Benchmark for BaZnGe (P63/mmc)

Volume. Measurements give 27.68 Å³/atom (diffraction). Calculations give 27.69 Å³/atom with HISS, 27.97 Å³/atom with hybrid DFT (HSE06), 28.73 Å³/atom with BEEF-vdW, 27.4 Å³/atom with PET-MAD-S 1.6 (machine-learned potential), 26.73 Å³/atom with PET-OMAD-S (machine-learned potential), 28.5 Å³/atom with MACE-MPA-0 (machine-learned potential), 25.8 Å³/atom with DFT-LDA, 26.64 Å³/atom with DFT (PBEsol), 27.63 Å³/atom with DFT (r2SCAN), 28.18 Å³/atom with DFT (PBE), 27.16 Å³/atom with r²SCAN+rVV10 and 26.93 Å³/atom with HSEsol.

Lattice constant c. Experiment gives 9.655 Å (diffraction) and 9.62 Å (XRD). Calculations give 9.781 Å with DFT (r2SCAN) and 9.64 Å with DFT (PBEsol).

Lattice constant a. Experiment gives 4.457 Å (diffraction) and 4.47 Å (XRD). Calculations give 4.424 Å with DFT (r2SCAN) and 4.376 Å with DFT (PBEsol).